Calculated properties

At the DFT-PBEsol level, W substituting for Zr in ZrAgCu4 (F-43m) (1 in 4) (remark: doubtful: the average over energy may be far from the value at the Fermi level itself, and can even change the other way) shows a mean density of states in a window of roughly ±0.4 eV centred on E_F of 0.474 states/eV per atom.

According to DFT-PBEsol, P substituting for Si (site 4 of 9) in GeSi9C4 (Cm) (1 in 18) (remark: doubtful: it relaxed to a cell whose proportions differ from the given one's by over 8%) has a mean density of states in a window of roughly ±0.4 eV centred on E_F of 0.154 states/eV per atom.

According to DFT-PBEsol, P(Ge) in C1 Ge1 Si2 (#160) (1 out of 7) has a mean density of states in a window of roughly ±0.4 eV centred on E_F of 0.214 states/eV per atom.

According to DFT-PBEsol, Hf(Ta) in Si2 Ta1 Y1 (#26) (25% Hf substitution) has a mean density of states in a window of roughly ±0.4 eV centred on E_F of 0.353 states/eV per atom.

At the DFT-PBE level, Co1 Fe3 Ti4 (#229) shows a mean density of states in a window of roughly ±0.4 eV centred on E_F of 0.583 states/eV per atom, a spin polarization near E_F of 25.32 % and a largest local spin magnetic moment μ_spin of 0.657 μB.

At the DFT-PBE level, Ga1 Mn3 (#187) (remark: doubtful) shows a mean density of states in a window of roughly ±0.4 eV centred on E_F of 1.021 states/eV per atom, a spin polarization near E_F of -11.28 % and a largest local spin magnetic moment μ_spin of 0.959 μB. When Ga1 Mn3 (I4/mmm) is measured, the ordered moment is 2 μB (powder, for Mn, neutron diffraction).

According to DFT-PBEsol, Si(Sb) (next to 1 Cu and 3 Mg) in Cu1 Mg1 Sb2 Sr1 (#156) (1 out of 12) has a mean density of states in a window of roughly ±0.4 eV centred on E_F of 0.477 states/eV per atom.

At the DFT-PBE level, a neutral Si vacancy (10-fold site) in TiNbSi4 (F222) (36-atom cell) shows a mean density of states in a window of roughly ±0.4 eV centred on E_F of 0.347 states/eV per atom.